EAM (force field) run on body-centered cubic tungsten finished: V/N = 16 Å^3/atom; vs experiment: volume = 15.85 Å³/atom (298 K, diffraction)